Computed values

| Compound | Space group | Case | observed | Method | Remark | Highest Γ-point phonon frequency [cm^-1] |
|---|---|---|---|---|---|---|
| HfRuRhGa | F-43m | (001)-plane biaxial strain: +4.5%, cell clamped out of plane | - | r2SCAN | without LO-TO splitting | 196 |
| YInSe3 | P3m1 | - | - | rev-vdW-DF2 | without LO-TO splitting | 236 |
| ordered TiPdGe0.5Si0.5 | R3m | - | - | SevenNet-l3i5 (machine-learned potential) | without LO-TO splitting | 291 |
| YGa4ScN6 | P3m1 | - | - | r2SCAN | without LO-TO splitting | 748 |
| kesterite-type MgCu2SnSe4 | - | [110], [001] shear strain component = +1.5% | - | PBEsol | without LO-TO splitting | 281 |
| Al2B3N5 | R3m | - | - | PBEsol | without LO-TO splitting | 1205 |
| MgNi2In | P63/mmc | - | - | SevenNet-0 (machine-learned potential) | without LO-TO splitting | 272 |
| ordered Cd0.25Zn0.75Se0.25Te0.75 | R3m | - | - | PBEsol | without LO-TO splitting | 218 |
| HgZn2SeTe2 | Imm2 | uniaxial [010] strain of +1%, laterally clamped | - | PBEsol | without LO-TO splitting | 191 |
| Cd6ZnS7 | R3m | - | - | PET-OMat-S (machine-learned potential) | without LO-TO splitting | 304 |
| Ni2HfAs2 | P-3m1 | - | - | PBEsol | without LO-TO splitting | 293 |
| ordered Ga0.2Al0.8Sb0.2As0.8 | Imm2 | pressure: 6 GPa | - | r2SCAN | without LO-TO splitting | 400 |
| LuRhAu2 | P4/mmm | - | - | HISS | without LO-TO splitting | 162 |
| hexagonal diamond Si | P63/mmc | (11-20) in-plane biaxial strain of +1% | unstrained Si (4-layer polytype, P63/mmc): highest zone-centre phonon = 516 cm⁻¹ (powder, Raman at room temperature) | spline MEAM (force field) | without LO-TO splitting | 498 |
| Pt6AuSb | Fm-3m | - | - | r2SCAN | without LO-TO splitting | 177 |
| CH2N4 | P1 | pressure: 4 GPa | - | HSE06+D3(BJ) | without LO-TO splitting | 3370 |
| ordered Mg0.25Cd0.75S0.5Te0.5 | Pm | - | - | PET-OMAD-S (machine-learned potential) | without LO-TO splitting | 337 |
| Hf2ZrS6 | Cm | - | - | r2SCAN | without LO-TO splitting | 407 |
| Co2MoSi3 | P-4m2 | - | - | r2SCAN | without LO-TO splitting | 413 |
| Ba2Ni2In | R-3m | pressure: 4 GPa | - | r2SCAN | without LO-TO splitting | 246 |
| V2BC | Amm2 | at the lattice parameters of Ti2BC | - | HSE06 | without LO-TO splitting | 640 |
| NbPt | Pmma | uniaxial [001] strain of +1.6%, laterally clamped | - | PBEsol | without LO-TO splitting | 206 |
| ScTaO4 | C2/m | - | - | HSE06 | without LO-TO splitting | 887 |
| Ba2PCl | R-3m | - | - | LDA | without LO-TO splitting | 225 |